Computed values

| Formula | Space group | Case | Theory | Remark | Mean atomic volume [A^3/atom] | lab value |
|---|---|---|---|---|---|---|
| alpha-SnS | Pnma | -0.75% biaxial strain parallel to (001) | PET-OMat-S (machine-learned potential) | - | 25.6 | unstrained SnS (Pnma): volume 24.19 Å³/atom (diffraction) |
| Mo$_{3}$TiV$_{2}$C$_{6}$ | P3m1 | - | DFT (PBEsol) | - | 9.6 | - |
| ZrMoAl6 | P4/mmm | - | r2SCAN meta-GGA | - | 16.0 | - |
| Ge3N4 | P31c | +1.2% biaxial strain in the (11-20) plane | r2SCAN meta-GGA | - | 12.6 | - |
| ReNiB$_{2}$ | Amm2 | - | r2SCAN+rVV10 | - | 9.0 | - |
| AlTe | I4/mcm | - | PET-OMat-S (machine-learned potential) | - | 28.6 | - |
| Mg6Rh2Pd | P-3m1 | - | r2SCAN meta-GGA | - | 16.7 | - |
| ordered AgBr$_{0.2}$I$_{0.8}$ | I4/mmm | -1% biaxial strain parallel to (110) | r2SCAN+D4 | - | 27.1 | - |
| Ta2Zr5 | I4/mmm | - | HSE06 hybrid DFT | - | 21.9 | - |
| LiMgTeI | P3m1 | - | mBEEF | - | 30.8 | - |
| Zr$_{2}$ZnN | Cmcm | - | r2SCAN meta-GGA | - | 15.6 | - |
| In$_{2}$GaBAs$_{4}$ | Pmm2 | - | MS1 | doubtful: the cell isn't fully relaxed | 23.0 | - |
| LaSb$_{2}$B$_{2}$N | I4/mmm | - | LAK | - | 19.4 | - |
| CdAs$_{2}$ | I4$_{1}$22 | - | HSE06 hybrid DFT | - | 25.5 | - |
| Pt$_{4}$GaSi | P4/mmm | - | HSE06 hybrid DFT | - | 15.7 | - |
| IrBiTe | P213 | - | r2SCAN meta-GGA | - | 23.6 | - |
| HfS | I41md | -1% biaxial strain in the (001) plane | MACE-MPA-0+D3(BJ) (machine-learned potential) | - | 16.7 | - |
| RbKAgNbO4 | I-4 | - | MACE-MPA-0 (machine-learned potential) | - | 21.3 | - |
| Ca$_{5}$MgGe$_{2}$O$_{2}$ | Imm2 | - | HISS | - | 19.8 | - |
| PdSbAs | Pmn2$_{1}$ | +0.8% biaxial strain parallel to (001) | SevenNet-0 (machine-learned potential) | doubtful: it relaxed to a cell whose proportions differ from the given one's by over 8% | 22.0 | - |
| Bi$_{2}$SO$_{6}$ | Ccce | - | r2SCAN+D4 | - | 13.2 | - |
| ordered In$_{2}$S$_{0.5}$Se$_{0.5}$ | C2/m | - | DFT (PBEsol) | - | 25.4 | - |
| Hf$_{2}$GeN | P6$_{3}$/mmc | - | r2SCAN meta-GGA | - | 15.2 | - |
| Ga$_{7}$P$_{2}$Bi$_{2}$Sb$_{3}$ | R3m | - | HSE06 hybrid DFT | - | 27.2 | - |